CaMgZr2N4 in P2/m by r2SCAN (remark: without LO-TO splitting) => ω_max(Γ) 664 1/cm
SrMg3P in Pm-3m by r2SCAN => solar-weighted absorptance of a planar surface 39 %, localized surface plasmon resonance quality factor −ε_1/ε_2 at 532 nm 0.79, R(532 nm) 62 %, visible light transmission (VLT) at 10 nm film thickness 32 %, absolute reflectance anisotropy between polarizations at 532 nm 0 points
Th3GeC in Cmcm by PET-OMat, Reuss's bound at 300 K (on a structure that the potential relaxed and DFT didn't) => Reuss bulk modulus at 300 K from a machine-learning interatomic potential 73 GPa
LiAuS in Cmme by vdW-DF-cx => heat of formation -0.7 eV atom⁻¹
CdGeO3 ilmenite in R-3 by r2SCAN => optical permittivity ε_opt 4.21, frequency of the lowest-lying optic mode at the zone centre 114 1/cm, top of the phonon spectrum at Γ with the LO–TO correction applied 704 1/cm
KNbCl6 in I-4 by r2SCAN+rVV10 => net magnetization 0.0 μ_B/atom
Tl3Cu2Se3 in P3m1 by r2SCAN => mass per unit volume 7.95 g cm⁻³, E_coh 3.02 eV atom⁻¹, total DOS at the Fermi energy 0.317 per eV per atom
CeRh6Si4 in P-6m2 by PBE => mass per unit volume 8.87 g cm⁻³, energy above the convex hull of competing phases -65 meV per atom, E_coh 6.17 eV atom⁻¹, total DOS at the Fermi energy 0.45 per eV per atom
MgHgPO4 in P1 by r2SCAN+rVV10 => net magnetization 0.0 μ_B/atom
γ′-V2O5 in Pnma by r2SCAN => heat of formation -2.5 eV atom⁻¹ [measured: V2O5 (Pmmn): formation enthalpy -373 kcal/mol (298 K)]
TcIr7 in Fm-3m by linear response in PBEsol => electron-phonon coupling parameter λ_el-ph 0.45
Sc8O11 in P-1 by r2SCAN => static k value 18
Na2TlAlTe4 in I-42m by HSE06 => theoretical bandgap energy 0.9 eV
Cu4Be3Al in Im-3m by r2SCAN => net magnetization 0.0 μ_B/atom
SrSnO3 in Imma, temperature: 300 by PET-OMAD, anharmonic (SCPH) (on a structure that the potential relaxed and DFT didn't) => static frequency of the softest supercell mode at 300 K from SCPH with an MLIP -39 1/cm, SCPH static frequency of the lowest cell-doubling phonon at 300 K with an MLIP -39 1/cm, anharmonicity measure σ^A at 300 K (SCPH, MLIP) 0.25
Ge2P2Se6 in R-3 by DD-RSH-CAM with spin-orbit coupling => theoretical smallest vertical gap relative to the band gap E_g, both from DD-RSH-CAM 0.10 eV
NbPdCu4 in F-43m by isotropic Eliashberg theory in PBEsol => superconducting critical temperature T_c from the isotropic Eliashberg equations 2.1 K
TlC2N3 in Imm2 by r2SCAN+rVV10 => net magnetization 0.0 μ_B/atom
pyrochlore Lu2Ge2O7 in Fd-3m by r2SCAN => optical permittivity ε_opt 4.10, frequency of the lowest-lying optic mode at the zone centre 52 1/cm, top of the phonon spectrum at Γ with the LO–TO correction applied 784 1/cm, average frequency of the IR-active modes 171 1/cm
CsPbBiS3 in P3m1 by HSE06 => theoretical minimum vertical gap between the valence and conduction bands 1.55 eV, theoretical E_g^SOC 1.03 eV
ordered K0.5Na0.5SnBr3 in R3 by r2SCAN => theoretical bandgap energy 2.1 eV
GaAl4N5 in P3m1, temperature: 300 by PBEsol => lattice thermal conductivity along the most conductive direction at 300 K from the Boltzmann transport equation with PBEsol 160.56 W/(m·K), lattice thermal conductivity along the least conductive direction at 300 K (BTE, PBEsol) 52.15 W/(m·K), PBEsol-BTE phonon thermal conductivity anisotropy factor (maximum/minimum) at T = 300 K 3.08, average κ_L at 300 K without isotope scattering (PBEsol, phonon BTE) 128.14 W/(m·K), mean relative phonon linewidth at 300 K (BTE, PBEsol) 0.2 %, phonon mean free path at 50% cumulative lattice thermal conductivity at 300 K (BTE, PBEsol) 132.6 nm
LiScSe2 in I41/amd by r2SCAN (remark: without LO-TO splitting) => ω_max(Γ) 246 1/cm
CaFe2Al2 in I4/mmm by r2SCAN => average volume per atom 18 Å³/atom
RbNaTiO3 in Cmcm by HSE06 => theoretical bandgap energy 5.3 eV
Na3HoCl6 in R-3, no spin by r2SCAN => mass per unit volume 2.79 g cm⁻³
HgIn2S4 thiospinel by r2SCAN => average volume per atom 23 Å³/atom [measured: volume 22.57 Å³/atom (diffraction)]
NaAl(SO4)2 in C2/m by r2SCAN (remark: without LO-TO splitting) => ω_max(Γ) 1323 1/cm
BiAsO4 in Cmcm by vdW-DF-cx => net magnetization 0.0 μ_B/atom
ZrTi2S6 in C2/m by r2SCAN+rVV10 => mass per unit volume 3.41 g cm⁻³, energy above the convex hull of competing phases 14 meV per atom, E_coh 5.40 eV atom⁻¹
CaSb2S4 in R-3m by HSE06 => theoretical minimum vertical gap between the valence and conduction bands 1.47 eV
RbHg2 in Imma by r2SCAN => ω_p,min over all directions 3.03 eV, maximum directional plasma frequency ω_p,max 3.81 eV, Fermi velocity (RMS average) 5.43 10⁵ m/s, electron mean free path–resistivity product λρ_0 23.5 10⁻¹⁶ Ω m², resistivity times electron mean free path along the axis where the product is smallest 19.9 10⁻¹⁶ Ω m², product of bulk resistivity and mean free path along the least favourable axis 29.5 10⁻¹⁶ Ω m²